crystal	symmetry	system	functional	remark	result	measured
Tl₅Br₄I(110) surface	I4/mmm	10.0 Å slab	HSE	-	computed VBM–CBM gap 3.04 eV	-
SnGeO₄	Cmmm	boron substituting for germanium (B_Ge), 1 in every 8 substituted	r2SCAN+rVV10	-	total magnetic moment per cell 1 Bohr magnetons; maximum local spin moment 0.362 Bohr magnetons	-
Pd₃In	Pm-3m	-	r2SCAN+SOC	-	N(E) within ~0.2 eV of E_F 0.727 states/eV per atom; mean Fermi velocity ⟨v_F⟩ 3.736 10⁵ m/s	-
beta-trilithium tantalate	-	-	GW (G₀W₀@PBE)	-	computed maximum gap around the Fermi energy 6.572 eV; computed HOMO-LUMO gap 6.572 eV	smallest direct gap 4.85 eV (diffuse reflectance)
Hf₃ZnGa₃(100) surface	C2/m	9.5 Å slab	HSE	-	N(E) within ~0.2 eV of E_F 0.436 states/eV per atom	-
ferrous dititanate(001) surface	Cmcm	20.0 Å slab	r²SCAN	-	maximum local spin moment 3.543 Bohr magnetons	-
Ca₃MgAg₂	P4/mmm	-	vdW-DF-cx	doubtful: it includes the strain energy of another functional's geometry	enthalpy of formation -0.23 eV atom⁻¹	-
Ag5Al	Cmmm	(010) surface, 6.0 Å film	HISS	doubtful: it includes the strain energy of another functional's geometry	surface energy per unit area 0.97 J m⁻²	-